DFT results

aluminum monoxycarbide [P-6m2, hexagonal] (under an applied pressure of 9 GPa) was studied in r2SCAN, where its mean atomic volume equals 10 Å³/atom.

cubic perovskite cesium cadmium fluoride [Pm-3m, cubic] was studied in PET-OMAD-S+D3(BJ) (machine-learned potential), where its mean atomic volume equals 17 Å³/atom.

WMoS3Se [P3m1] (+1.5% uniaxial strain along [1-100]) was studied in GFN1-xTB (tight binding), where its mean atomic volume equals 18 Å³/atom.

As measured, MgNb2O6 (Pbcn) has a volume of 11.31 Å³/atom (diffraction). MgNb2O6 [P2/c] was studied in SevenNet-0+D3(BJ) (machine-learned potential), where its mean atomic volume equals 12 Å³/atom.

Experiment gives CuInSe2 (I-42d) at ambient pressure a volume of 24.30 Å³/atom (293 K, diffraction). CuAu-type copper indium diselenide (under an applied pressure of 1 GPa) was studied in vdW-DF2, where its mean atomic volume equals 28 Å³/atom.

Within PBEsol, MoCr3 [Cmmm, orthorhombic] (+1% uniaxial strain parallel to [010]) is found to have a mean atomic volume of 12 Å³/atom.

Cd4Ca4As3PCl4 [P-6m2] (+0.5% biaxial strain in the (0001) plane) was studied in PBE, where its mean atomic volume equals 29 Å³/atom.

Within PBE, aluminium sulphide [R-3c, rhombohedral] is found to have a mean atomic volume of 18 Å³/atom.

Within PBEsol, B2 ScAl [Pm-3m, cubic] ((001) in-plane biaxial strain of +2.4%) is found to have a mean atomic volume of 19 Å³/atom.

Experimentally, BiNbO4 (P-1) at ambient pressure has a volume of 13.55 Å³/atom (diffraction). Within PBEsol+SOC, bismuth niobate [Cmmm, orthorhombic] (under an applied pressure of 8 GPa) is found to have a mean atomic volume of 13 Å³/atom.

Within LDA, GeSb2Te4 [R3m] is found to have a mean atomic volume of 30 Å³/atom.

Within PBEsol, CsGaSeTe [Fmmm, orthorhombic] is found to have a mean atomic volume of 33 Å³/atom.

Within PBEsol, CoAl2 [I4/mmm, tetragonal] is found to have a mean atomic volume of 13 Å³/atom.

ordered Hf0.8Zr0.2N [R-3m, rhombohedral] (under an applied pressure of 6 GPa) was studied in PET-OMat-S (machine-learned potential), where its mean atomic volume equals 11 Å³/atom.

Within SevenNet-0 (machine-learned potential), CuAlTi2O6 [P4/mmm, tetragonal] is found to have a mean atomic volume of 11 Å³/atom.

In2AsSb [R3m] (+1% uniaxial strain along [1-100]) was studied in MACE-MPA-0 (machine-learned potential), where its mean atomic volume equals 33 Å³/atom.

Ge2BiSb3Te8 [Cm, monoclinic] (under an applied pressure of 3 GPa) was studied in PET-OMat-S (machine-learned potential), where its mean atomic volume equals 29 Å³/atom.

Within SevenNet-0 (machine-learned potential), Ta2GaAl [Pmmm] (-0.75% biaxial strain in the (001) plane) (remark: doubtful: it relaxed to a cell whose proportions differ from the given one's by over 8%) is found to have a mean atomic volume of 17 Å³/atom.

Within PBEsol, Cs2AlGaS4 [C2, monoclinic] ((001) in-plane biaxial strain of -2.4%) is found to have a mean atomic volume of 29 Å³/atom.

Within PBE, Zn3Si2GeN6 [P31m, trigonal] (-0.8% uniaxial strain parallel to [11-20]) is found to have a mean atomic volume of 11 Å³/atom.

IrCoSi2 [P21] (-2% uniaxial strain along [100]) was studied in PBEsol, where its mean atomic volume equals 12 Å³/atom.

Experiment gives SrZrO3 (Pnma) a volume of 13.79 Å³/atom (diffraction). strontium zirconium oxide [Cmcm, orthorhombic] was studied in PBEsol, where its mean atomic volume equals 14 Å³/atom.

ordered Ge0.375Si0.625 [Cmm2, orthorhombic] (+1.6% uniaxial strain parallel to [010]) was studied in MACE-MPA-0 (machine-learned potential), where its mean atomic volume equals 22 Å³/atom.

Measurements on Te (P3121) find a volume of 34.00 Å³/atom (diffraction). Within PBE, tellurium [Pm-3m, cubic] is found to have a mean atomic volume of 33 Å³/atom.